First-principles data

According to GGA-PBE, Y2FeIn (P63cm, #185) has an a of 8.111 angstrom and a lattice constant c of 9.747 angstrom.
According to GGA-PBEsol, dipotassium sodium aluminum hexafluoride (Fm-3m, #225) (-0.75% equibiaxial strain in (111)) has an a of 8.095 angstrom, a theoretical density of 3.032 g cm⁻³, a mean nearest-neighbor separation of 2.066 angstrom, a d_min(F–first shell) of 1.817 angstrom, a longest F bond length in the first coordination shell of 1.817 angstrom and a (111) out-of-plane strain of 0.555 %. As measured, unstrained K2NaAlF6 (Fm-3m) has a = 8.118 Å (295 K, powder X-ray diffraction). As measured, unstrained K2NaAlF6 (elpasolite, Fm-3m) has a density of 2.99 g/cm³ (given as specific gravity).
According to GGA-PBE, KFe2Se2 (I4/mmm, #139) (under 1.5 GPa) (remark: doubtful) has an a of 3.815 angstrom, a lattice constant c of 13.17 angstrom, a theoretical density of 5.350 g cm⁻³, a mean nearest-neighbor separation of 2.520 angstrom and an average of the 4 shortest interatomic distances from the Fe site of 2.313 angstrom.
At the GGA-PBEsol level, Mn2PtPd (Pmmm, #47) (+3.6% uniaxial strain parallel to [100]) shows an a of 2.855 angstrom, a b-axis lattice constant of 3.569 angstrom, a lattice constant c of 5.552 angstrom, a theoretical density of 12.07 g cm⁻³, a mean nearest-neighbor separation of 2.672 angstrom and a d_min(Pt–first shell) of 2.669 angstrom.
At the GGA-PBE level, ordered Si0.5Ge2.5N4 (Pm, #6) (+2.4% uniaxial strain parallel to [010]) shows an a of 7.993 angstrom, a b-axis lattice constant of 3.152 angstrom, a lattice constant c of 8.013 angstrom, a theoretical density of 4.774 g cm⁻³, a mean nearest-neighbor separation of 1.826 angstrom and a d_min(N–first shell) of 1.746 angstrom.
According to r2SCAN meta-GGA, In2ScAlN4 (Cm, #8) (+1% uniaxial strain parallel to [100]) has an a of 12.59 angstrom, a b-axis lattice constant of 3.404 angstrom, a lattice constant c of 5.922 angstrom, a theoretical density of 5.310 g cm⁻³, a mean nearest-neighbor separation of 2.014 angstrom and a d_min(Sc–first shell) of 2.054 angstrom.
According to r²SCAN+D3(BJ), ZrGeTe4 (Cmc21, #36) (-1.2% uniaxial strain parallel to [001]) has an a of 4.010 angstrom, a b-axis lattice constant of 16.25 angstrom, a lattice constant c of 10.93 angstrom, a theoretical density of 6.291 g cm⁻³, a mean nearest-neighbor separation of 2.729 angstrom and a d_min(Ge–first shell) of 2.681 angstrom. Experiment gives ZrGeTe4 (Cmc21) a = 3.979, b = 15.93, c = 10.996 Å (150 K, diffraction, on the paper's own axes).
According to GGA-PBEsol, a freestanding sheet of germanium(II) sulfide (in-plane uniaxial ε = -1.2%, ⊥ shortest lattice translation) has an a of 3.756 angstrom, a mean nearest-neighbor separation of 2.374 angstrom, a thickness d from the bottommost to the topmost atom of 2.407 angstrom, a d_min(S–first shell) of 2.374 angstrom, a longest S bond length in the first coordination shell of 2.513 angstrom and an in-plane transverse strain of 0.561 %.
At the GGA-PBEsol level, GeSi5 (Imm2) (+1% uniaxial strain along [001]) shows an a of 3.865 angstrom, a b-axis lattice constant of 11.59 angstrom, a lattice constant c of 5.530 angstrom, a theoretical density of 2.857 g cm⁻³, a mean nearest-neighbor separation of 2.364 angstrom and a d_min(Ge–first shell) of 2.400 angstrom.
At the GGA-PBE level, PtPdSi2 (Pmc21, #26) (+1.2% equibiaxial strain in (010)) shows an a of 3.600 angstrom, a b-axis lattice constant of 6.014 angstrom, a lattice constant c of 5.692 angstrom, a theoretical density of 9.639 g cm⁻³, a mean nearest-neighbor separation of 2.451 angstrom and a d_min(Pd–first shell) of 2.467 angstrom.
According to GGA-PBEsol, Co3NiSi8 (Pm-3m, #221) (under 16 GPa) has an a of 5.210 angstrom, a theoretical density of 5.404 g cm⁻³, a mean nearest-neighbor separation of 2.253 angstrom, a d_min(Ni–first shell) of 2.270 angstrom, a longest Ni bond length in the first coordination shell of 2.270 angstrom and a volume strain εV of -6.933 %.
According to GGA-PBE, Na2PbSnO4 (P-6m2, #187) (under 5 GPa) has an a of 3.938 angstrom, a lattice constant c of 9.207 angstrom, a theoretical density of 5.854 g cm⁻³, a mean nearest-neighbor separation of 2.162 angstrom, a d_min(Pb–first shell) of 2.274 angstrom and a longest Pb bond length in the first coordination shell of 2.274 angstrom.
According to GGA-PBE, hcp metallic silver (+1% uniaxial strain parallel to [0001]) has an a of 2.928 angstrom, a lattice constant c of 4.830 angstrom, a theoretical density of 9.987 g cm⁻³, a mean nearest-neighbor separation of 2.928 angstrom, a d_min(Ag–first shell) of 2.928 angstrom and a longest Ag bond length in the first coordination shell of 2.948 angstrom. As measured, unstrained Ag (Fm-3m) has a density of 10.5 g/cm³ (bulk). As measured, unstrained Ag (P63/mmc) has a = 2.93, c = 4.79 Å (diffraction).
According to GGA-PBE, MgO (Fm-3m) has an a of 4.247 angstrom, a theoretical density of 3.495 g cm⁻³ and a mean nearest-neighbor separation of 2.123 angstrom. When it is measured, a = 4.2 Å (fcc) and the density is 3.6 g/cm³ (periclase, specific gravity).
At the r2SCAN meta-GGA level, Ti3MoN2 (Imm2) shows an a of 4.170 angstrom, a b-axis lattice constant of 4.175 angstrom, a lattice constant c of 8.593 angstrom, a theoretical density of 5.940 g cm⁻³, a mean nearest-neighbor separation of 2.026 angstrom and a d_min(Ti–first shell) of 1.983 angstrom.
According to GGA-PBEsol, SnSi3CGe3 (Cm) (-0.75% biaxial strain in the (010) plane) has an a of 12.46 angstrom, a b-axis lattice constant of 3.804 angstrom, a lattice constant c of 6.601 angstrom, a theoretical density of 4.662 g cm⁻³, a mean nearest-neighbor separation of 2.191 angstrom and a d_min(Si–first shell) of 1.890 angstrom.
According to r2SCAN meta-GGA, AuAg2CuIn12 (Pmm2, #25) (under 0.5 GPa) has an a of 4.668 angstrom, a b-axis lattice constant of 5.961 angstrom, a lattice constant c of 13.94 angstrom, a theoretical density of 7.937 g cm⁻³, a mean nearest-neighbor separation of 2.780 angstrom and a d_min(In–first shell) of 2.651 angstrom.
According to GGA-PBEsol, Si4C3Ge (P63mc, #186) (-1.5% uniaxial strain parallel to [0001]) has an a of 6.574 angstrom, a lattice constant c of 5.308 angstrom, a theoretical density of 3.695 g cm⁻³, a mean nearest-neighbor separation of 1.962 angstrom, a d_min(Si–first shell) of 1.908 angstrom and a longest Si bond length in the first coordination shell of 2.008 angstrom.
According to GGA-PBEsol, MnCoPd3Ni3 (P-4m2) has an a of 3.654 angstrom, a lattice constant c of 7.426 angstrom, a theoretical density of 10.20 g cm⁻³, a mean nearest-neighbor separation of 2.577 angstrom, a d_min(Ni–first shell) of 2.571 angstrom and a longest Ni bond length in the first coordination shell of 2.621 angstrom.
According to GGA-PBE, Rb2CdHfSe4 (P-6m2, #187) has an a of 4.727 angstrom, a lattice constant c of 14.89 angstrom, a theoretical density of 4.484 g cm⁻³ and a mean nearest-neighbor separation of 2.778 angstrom.
According to GGA-PBEsol, MgCdCu2O4 (Pm, #6) has an a of 5.286 angstrom, a b-axis lattice constant of 3.326 angstrom, a lattice constant c of 5.627 angstrom, a theoretical density of 5.536 g cm⁻³ and a β (conventional cell) of 96.25 °.
At the GGA-PBE level, La2SO6 (C2/c, #15) (+1.6% equibiaxial strain in (010)) shows an a of 14.70 angstrom, a b-axis lattice constant of 4.249 angstrom, a lattice constant c of 8.582 angstrom, a theoretical density of 5.263 g cm⁻³, a mean nearest-neighbor separation of 1.886 angstrom and a d_min(O–first shell) of 1.488 angstrom. Experiment gives La2SO6 (C2/c) a = 14.362, b = 4.288, c = 8.391 Å (single crystal, single-crystal diffraction, on the paper's own axes). Experiment gives unstrained La2SO6 (C2/c) a density of 5.56 g/cm³ (directly measured, not X-ray density).
According to GGA-PBE, Li2NbSbO6 (R3, #146) has an a of 5.282 angstrom, a lattice constant c of 14.53 angstrom, a theoretical density of 4.607 g cm⁻³ and a mean nearest-neighbor separation of 1.993 angstrom.
According to r2SCAN meta-GGA, cesium sodium lanthanum chloride (P4/mmm, #123) (under 8 GPa) has an a of 7.178 angstrom, a lattice constant c of 5.249 angstrom, a theoretical density of 3.933 g cm⁻³ and a mean nearest-neighbor separation of 2.732 angstrom. As measured, Cs2NaLaCl6 (elpasolite, Fm-3m) has a density of 3.26 g/cm³ (single crystal, Ce-doped).